Simulation summary

Within GFN1-xTB (tight binding), ordered In$_{0.2}$Al$_{0.8}$P$_{0.8}$As$_{0.2}$ [I$\bar{4}$, no. 82] (at the lattice parameters of GaAl$_{4}$P$_{4}$As) is found to have a Hill shear modulus of 31.85 GPa, a Hill-averaged Young's modulus of 83.75 GPa, an elastic constant C$_{11}$ of 109.8 GPa, an elastic constant C$_{12}$ of 53.67 GPa, an elastic constant C$_{13}$ of 61.44 GPa and an elastic constant C$_{33}$ of 104.8 GPa.
Within PBEsol, Cs5CuO2Te [P4/mmm] is found to have a Hill shear modulus of 7.27 GPa, a Hill-averaged Young's modulus of 19.48 GPa, an elastic constant C$_{11}$ of 35.16 GPa, an elastic constant C$_{12}$ of 9.30 GPa and an elastic constant C$_{13}$ of 14.06 GPa.
LaSi3 [Pm-3m] was studied in MACE-MPA-0 (machine-learned potential), where its Hill shear modulus equals 39.34 GPa, its Hill-averaged Young's modulus equals 101.9 GPa, its elastic constant C$_{11}$ equals 126.1 GPa, its elastic constant C$_{12}$ equals 61.09 GPa, its elastic constant C$_{44}$ equals 44.70 GPa and its highest phonon frequency at q = 0 for the cell used in the calculation equals 226.2 cm^-1.
Sn$_{3}$AsO$_{4}$F$_{3}$ [R3, no. 146] was studied in SevenNet-0 (machine-learned potential), where its Hill shear modulus equals 9.78 GPa, its Hill-averaged Young's modulus equals 21.79 GPa, its VRH Poisson's ratio equals 0.114, its longitudinal sound velocity v$_{l}$ (polycrystalline) equals 2.312 km/s, its transverse wave speed c$_{T}$ in a polycrystalline solid equals 1.526 km/s and its Debye temperature from elastic constants equals 183.7 K.
Within SevenNet-0+D3(BJ) (machine-learned potential), InAl2P3 [Imm2] (on the lattice of InAl2As3) is found to have a Hill shear modulus of 33.94 GPa, a Hill-averaged Young's modulus of 81.13 GPa, a VRH Poisson's ratio of 0.195, a longitudinal sound velocity v$_{l}$ (polycrystalline) of 5.503 km/s, a transverse wave speed c$_{T}$ in a polycrystalline solid of 3.387 km/s and a Debye temperature from elastic constants of 383.2 K.
Within PET-OMat-S (machine-learned potential), Ni$_{3}$Ag$_{2}$IrCu$_{9}$ [Cm, no. 8] is found to have a Hill shear modulus of 55.23 GPa, a Hill-averaged Young's modulus of 147.7 GPa, a VRH Poisson's ratio of 0.337, a longitudinal sound velocity v$_{l}$ (polycrystalline) of 4.725 km/s, a transverse wave speed c$_{T}$ in a polycrystalline solid of 2.345 km/s and a Debye temperature from elastic constants of 335.5 K.
Within PET-OMAD-S+D3(BJ) (machine-learned potential), ScSF [P4/nmm, no. 129] is found to have a Hill shear modulus of 76.38 GPa, a Hill-averaged Young's modulus of 192.1 GPa, an elastic constant C$_{11}$ of 216.4 GPa, an elastic constant C$_{12}$ of 99.79 GPa, an elastic constant C$_{13}$ of 75.14 GPa and an elastic constant C$_{33}$ of 256.1 GPa.
KGe$_{6}$ [Cmcm, no. 63] was studied in PET-OMat-S (machine-learned potential), where its Hill shear modulus equals 19.39 GPa, its Hill-averaged Young's modulus equals 50.25 GPa, its VRH Poisson's ratio equals 0.296, its longitudinal sound velocity v$_{l}$ (polycrystalline) equals 3.819 km/s, its transverse wave speed c$_{T}$ in a polycrystalline solid equals 2.056 km/s and its Debye temperature from elastic constants equals 235.1 K.
CaZrSO$_{6}$ [P312, no. 149] was studied in PBEsol, where its Hill shear modulus equals 51.63 GPa, its Hill-averaged Young's modulus equals 134.8 GPa, its elastic constant C$_{11}$ equals 269.7 GPa, its elastic constant C$_{12}$ equals 149.3 GPa and its elastic constant C$_{13}$ equals 51.26 GPa.
Within MACE-MPA-0 (machine-learned potential), Sc6Cu2Ga3Sn [I4mm] is found to have a Hill shear modulus of 29.83 GPa, a Hill-averaged Young's modulus of 79.00 GPa, an elastic constant C$_{11}$ of 124.9 GPa, an elastic constant C$_{12}$ of 33.93 GPa, an elastic constant C$_{13}$ of 68.25 GPa and an elastic constant C$_{33}$ of 84.61 GPa.
Experiment gives GaN (P63mc) a shear modulus of 123 GPa (isotropic average of measured elastic constants), a Young's modulus of 290 GPa and a Poisson's ratio of 0.23 (biaxial strain, survey of literature data, x-ray lattice strain). B1 GaN was studied in PET-MAD-S 1.6 (machine-learned potential), where its Hill shear modulus equals 149.4 GPa, its Hill-averaged Young's modulus equals 375.0 GPa, its elastic constant C$_{11}$ equals 367.5 GPa, its elastic constant C$_{12}$ equals 198.2 GPa, its elastic constant C$_{44}$ equals 218.6 GPa and its VRH Poisson's ratio equals 0.255.
AgIn$_{4}$AlSe$_{8}$ [P$\bar{4}$2m, no. 111] was studied in PBEsol, where its Hill shear modulus equals 15.33 GPa, its Hill-averaged Young's modulus equals 39.29 GPa, its elastic constant C$_{11}$ equals 46.65 GPa, its elastic constant C$_{12}$ equals 27.31 GPa and its elastic constant C$_{13}$ equals 22.21 GPa.
Within PBEsol+D3, AlSI [P2$_{1}$/m, no. 11] (remark: doubtful: it relaxed to a cell whose proportions differ from the given one's by over 8%) is found to have a Hill shear modulus of 13.77 GPa, a Hill-averaged Young's modulus of 34.00 GPa and a VRH Poisson's ratio of 0.234.
TiPtS$_{2}$Se$_{2}$ [P$\bar{3}$m1, no. 164] (at the lattice parameters of TiSnS$_{2}$Se$_{2}$) was studied in r²SCAN+rVV10, where its Hill shear modulus equals 16.80 GPa, its Hill-averaged Young's modulus equals 39.78 GPa, its elastic constant C$_{11}$ equals 117.0 GPa, its elastic constant C$_{12}$ equals 27.86 GPa and its elastic constant C$_{13}$ equals 3.54 GPa.
Within SevenNet-l3i5 (machine-learned potential), NpIr$_{2}$Ge$_{2}$ [I4/mmm, no. 139] is found to have a Hill shear modulus of 30.49 GPa, a Hill-averaged Young's modulus of 84.90 GPa, an elastic constant C$_{11}$ of 181.4 GPa, an elastic constant C$_{12}$ of 124.1 GPa, an elastic constant C$_{13}$ of 89.59 GPa and an elastic constant C$_{33}$ of 213.6 GPa.
Within MACE-MPA-0 (machine-learned potential), CdZrO$_{3}$ [Pnma, no. 62] (at the lattice parameters of CaZrO$_{3}$) is found to have a Hill shear modulus of 62.41 GPa, a Hill-averaged Young's modulus of 164.5 GPa, a VRH Poisson's ratio of 0.318, a longitudinal sound velocity v$_{l}$ (polycrystalline) of 6.115 km/s, a transverse wave speed c$_{T}$ in a polycrystalline solid of 3.159 km/s and a Debye temperature from elastic constants of 443.7 K.